When orthorhombic W3MoSe8 [#44] ((001) plane strained biaxially by +1%, remaining dimensions unchanged) is calculated with r2SCAN+rVV10 (remark: doubtful), the electron effective mass is 0.51 electron masses.

When orthorhombic ZrNb [#65] is calculated with PBEsol, the bulk modulus is 130 GPa.

When orthorhombic MoCr2Pb6 [#21] is calculated with PET-OMat-S (machine-learned potential) (remark: not the ground state), the lowest optical phonon at the zone centre (negative if imaginary) is -42.70 cm⁻¹.

We ran PBE+D3(BJ) on an isolated sheet of In5GaSe6 (+1.5% in-plane biaxial strain) (remark: doubtful) and found that its ionization energy is 5.91 eV.

When hexagonal WMoSe4 [#187] (ε = -2.25% along [0001], all other strain components zero) is calculated with GFN1-xTB (tight binding), the calculated smallest direct gap is 1.293 eV. When unstrained WMoSe4 (alloy, P63/mmc) is measured, the smallest direct gap is 1.56 eV (optical absorption at room temperature).

When tetragonal Ti2Ru4IrAl3 [#99] is calculated with r2SCAN, the density of states within about 0.2 eV of the Fermi level is 0.453 states/eV per atom.

We ran PBEsol on tetragonal KMgYN2 [#115] (at a pressure of 3 GPa) and found that its volume is 19.8 Å³ per atom.

We ran PET-OMat-S (machine-learned potential) on NbAl2 [I4/mmm] and found that its formation energy is -0.14 eV per atom.

We ran MACE-MPA-0 (machine-learned potential) on rhombohedral YSc2GaN4 [#166] and found that its elastic constant C44 is 93.89 GPa, its Poisson's ratio (Hill average) is 0.270, its longitudinal speed of sound in a polycrystal is 7.609 km/s, its transverse speed of sound in a polycrystal is 4.270 km/s and its elastic Debye temperature is 621.0 K.

We ran PBE+D3(BJ) on Sb2SSeTe [R3m] (remark: without LO-TO splitting) and found that its highest zone-center phonon is 212 cm⁻¹.

We ran PET-MAD-S 1.6 (machine-learned potential) on monoclinic AuLiTe4 [#13] (remark: without LO-TO splitting) and found that its highest zone-center phonon is 327 cm⁻¹.

When a sheet of TaMoSeTe3 is calculated with PBEsol, the formation energy is -0.40 eV per atom.

We ran LDA on Sr2ZrHfO6 [P4/mbm] (remark: doubtful) and found that its hole mass (harmonic mean over directions) is 2.485 m_e.

When trigonal ScAl3N4 [#156] is calculated with PET-OMat-S+D3(BJ) (machine-learned potential), the volume is 11.3 Å³ per atom.

When tetragonal FeMnCdPb [#99] (at a pressure of 1.5 GPa) is calculated with PBEsol, the density of states within about 0.2 eV of the Fermi level is 0.874 states/eV per atom, the mean Fermi velocity is 2.676 10⁵ m/s, the spin polarisation near the Fermi level is -60.95 % and the largest spin moment on one atom is 3.472 μB.

We ran SevenNet-l3i5+D3(BJ) (machine-learned potential) on TaNbSb2 [Imm2] (remark: doubtful: it relaxed to a cell whose proportions differ from the given one's by over 8%; without LO-TO splitting) and found that its highest zone-center phonon is 226 cm⁻¹.